First-principles data

Calculations on HfMgPd2 (Fm-3m) (+1% biaxial strain in the (111) plane) with PET-OMat-S (machine-learned potential) (remark: without LO-TO splitting) yield a highest zone-center phonon of 261 cm-1. With PBEsol, we obtain for CuNi2Sn (I4/mmm) (remark: without LO-TO splitting) a highest zone-center phonon of 247 cm-1. Calculations on SnO2 (Pnma) with PBEsol (remark: without LO-TO splitting) yield a highest zone-center phonon of 727 cm-1. Measurements on SnO2 (rutile, P42/mnm) find a highest zone-centre phonon of 776 cm⁻¹ (single crystal, B2g, Raman). Calculations on Ti4TaCu3 (P4/mmm) with HSE06 (remark: doubtful: it relaxed to a cell whose proportions differ from the given one's by over 8%; without LO-TO splitting) yield a highest zone-center phonon of 257 cm-1. With Stillinger-Weber (force field), we obtain for Cd2Se3TeZn2 (Pm) (remark: without LO-TO splitting) a highest zone-center phonon of 307 cm-1. With PET-OMat-S (machine-learned potential), we obtain for As5In7Sb2 (I-4m2) (remark: without LO-TO splitting) a highest zone-center phonon of 204 cm-1. With PET-OMAD-S (machine-learned potential), we obtain for Ge8Si3Sn (P3m1) (remark: without LO-TO splitting) a highest zone-center phonon of 380 cm-1. Calculations on AsGa3N2 (P3m1) with MACE-MPA-0 (machine-learned potential) (remark: without LO-TO splitting) yield a highest zone-center phonon of 611 cm-1. Calculations on F3La3SSe2 (R32) with PBEsol (remark: without LO-TO splitting) yield a highest zone-center phonon of 341 cm-1. Calculations on AsGa5N4 (Imm2) (on the lattice of Al5N4As) with PET-OMat-S (machine-learned potential) (remark: without LO-TO splitting) yield a highest zone-center phonon of 692 cm-1. Calculations on CMoV (Cmmm) with PBEsol (remark: without LO-TO splitting) yield a highest zone-center phonon of 769 cm-1. Calculations on SrLu2O4 (Cmcm) with PBEsol (remark: without LO-TO splitting) yield a highest zone-center phonon of 610 cm-1. Calculations on B3PSb2 (P3m1) with r2SCAN (remark: without LO-TO splitting) yield a highest zone-center phonon of 748 cm-1. Calculations on InTa3 (P4/mmm) (+1.2% biaxial strain in the (100) plane) with HISS+SOC (remark: without LO-TO splitting) yield a highest zone-center phonon of 189 cm-1. With PBEsol, we obtain for AlCuHg2S4 (I-4) (remark: without LO-TO splitting) a highest zone-center phonon of 427 cm-1. Calculations on RbLi2SbBr6 (R-3) with PET-MAD-S 1.6 (machine-learned potential) (remark: without LO-TO splitting) yield a highest zone-center phonon of 252 cm-1. With PBEsol, we obtain for AlIr7 (Fm-3m) (remark: without LO-TO splitting) a highest zone-center phonon of 269 cm-1. With MACE-MPA-0 (machine-learned potential), we obtain for CGaTa2 MAX phase (P63/mmc) (-1.2% uniaxial strain along [1-100]) (remark: without LO-TO splitting) a highest zone-center phonon of 561 cm-1. With SOGGA, we obtain for Ag2PbS4Zn (I-4) (-1.5% biaxial strain in the (001) plane) (remark: doubtful: differences from other cells or methods may come from unequal k-meshes, smearings or other settings; without LO-TO splitting) a highest zone-center phonon of 303 cm-1. Calculations on AuPd2Zn3 (P4/mmm) (+0.5% biaxial strain in the (001) plane) with PET-OMAD-S (machine-learned potential) (remark: without LO-TO splitting) yield a highest zone-center phonon of 202 cm-1. Calculations on BaC2MgO6 (R-3) with HSE06 (remark: without LO-TO splitting) yield a highest zone-center phonon of 1491 cm-1. Calculations on Y2CuSn (P4/mmm) with HSE06 (remark: without LO-TO splitting) yield a highest zone-center phonon of 195 cm-1. With HSE06, we obtain for NbTiVW (F-43m) (at 4.5 GPa) (remark: without LO-TO splitting) a highest zone-center phonon of 238 cm-1. Calculations on AlCuInLiTe4 (I-4) (+1% uniaxial strain along [110]) with PBEsol (remark: without LO-TO splitting) yield a highest zone-center phonon of 364 cm-1. Calculations on S3Sb2 (P21/c) with r2SCAN+D3(BJ) (remark: without LO-TO splitting) yield a highest zone-center phonon of 352 cm-1. Calculations on β-NaS (P63/mmc) (+2% biaxial strain in the (0001) plane) with PBEsol (remark: without LO-TO splitting) yield a highest zone-center phonon of 443 cm-1. In experiments on unstrained NaS (P63/mmc), the highest zone-centre phonon is 450 cm⁻¹ (powder, Raman). Calculations on AgAu4Ba2Bi3 (P-4m2) with PBEsol (remark: without LO-TO splitting) yield a highest zone-center phonon of 130 cm-1. Calculations on Ga3Al2Bi5 (I-4m2) with PBEsol (remark: without LO-TO splitting) yield a highest zone-center phonon of 294 cm-1. Calculations on HfMo2PtS8 (C2/m) with r2SCAN (remark: without LO-TO splitting) yield a highest zone-center phonon of 351 cm-1. Calculations on Al3InSb4 (Pmm2) (+0.8% uniaxial strain along [100]) with r2SCAN (remark: without LO-TO splitting) yield a highest zone-center phonon of 328 cm-1. With rigid-ion Morse (force field), we obtain for Ba2O8Sn3 (C2/m) (+1.5% biaxial strain in the (001) plane) (remark: without LO-TO splitting) a highest zone-center phonon of 732 cm-1. With HISS, we obtain for Ag3Pt (Pm-3m) (+2% uniaxial strain along [001], other dimensions held) (remark: without LO-TO splitting) a highest zone-center phonon of 167 cm-1.